Simulation summary

With MACE-MPA-0 (machine-learned potential), we obtain for bct elemental silicon (I4/mmm, tetragonal) an atomic volume of 21 A^3/atom. As measured, Si (Fd-3m) has a volume of 20.02 Å³/atom (diffraction). With r²SCAN+rVV10, we obtain for the (101̄0) facet of MgZnSe₂ (R3̄m, rhombohedral) (7.7 Å film) an electron affinity χ of 4.5 eV. Calculations on a neutral Nᵢ center in 1T-titanium(IV) sulfide (under +1% of biaxial strain in the (0001) plane, 27-atom cell, Ti-rich) with DFT (LDA) (remark: doubtful: it includes the strain energy of another functional's geometry) yield a formation energy of 0.8 eV. Calculations on a 2D sheet of MoW₃Te₈ with rSCAN yield an electronic density of states near the Fermi level (within about 0.4 eV) of 0.191 states/eV per atom. With DFT-PBEsol, we obtain for LaSc₂S₃ (Immm, orthorhombic) a crystallographic density D_x of 4.581 g/cm^3, an avg. NN distance r_NN of 2.611 angstrom, a unit-cell parameter a of 3.754 angstrom, a lattice parameter b of 5.472 angstrom, a c-axis lattice parameter of 11.47 angstrom and an average nearest-neighbor distance around La (CN = 6) of 2.810 angstrom. Calculations on the (100) facet of LaGeSi (I4̄m2, tetragonal) (6.4 Å film) with DFT-PBE yield a work function of 3.5 eV. Calculations on the (010) surface of Mg3ZnIn2 (P-62m) (5.0 Å film) with PET-MAD-S 1.6 (machine-learned potential) yield a specific surface energy of 0.7 J/m^2. Calculations on Cd₄SSeTe₂ (Pm, monoclinic) with DFT-PBEsol yield a unit-cell parameter a of 7.208 angstrom, a lattice parameter b of 4.401 angstrom and a c-axis lattice parameter of 7.620 angstrom.